WMoSe4 [P-6m2] was studied in r²SCAN, where its computed maximum gap around the Fermi energy equals 1.000 eV and its computed occupied-unoccupied gap equals 1.000 eV. As measured, Mo0.5W0.5Se2 (monolayer, P63/mmc) has an optical gap of 1.65 eV (monolayer, 12 K, photoluminescence).

The (11-20) facet of GeSi2Sn [R3m] (4.1 Å film with H-terminated surfaces) was studied in MACE-MPA-0 (machine-learned potential), where its surface formation energy with respect to the bulk and H2 molecules equals 0.118 J m-2.

Within LDA, the (101) facet of AlIn [P4/mmm] (slab thickness = 7.7 Å) (remark: doubtful: it includes the strain energy of another functional's geometry) is found to have a specific surface energy of 0.6 J m-2.

Within r²SCAN, Cr3C2 [Pnma] is found to have an electronic density of states near the Fermi level (within about 0.4 eV) of 0.675 states/eV per atom.